DFT results

When Te$_2$Se (space group P6$_3$mc, #186) is calculated with r2SCAN+D3(BJ), the mean atomic volume is 30.3 Å3/atom. We ran GGA-PBEsol on Rh and found that its mean atomic volume is 13.5 Å3/atom. Experimentally, Rh (Fm-3m) has a volume of 13.75 Å³/atom (diffraction). We ran SevenNet-l3i5 (machine-learned potential) on IrPb (space group Cmcm) and found that its mean atomic volume is 21.7 Å3/atom. When IrPb (P63/mmc) is measured, the volume is 19.21 Å³/atom (diffraction). We ran HSE06+D3 on C4H10N4Se2 (space group P21/c) and found that its mean atomic volume is 10.5 Å3/atom.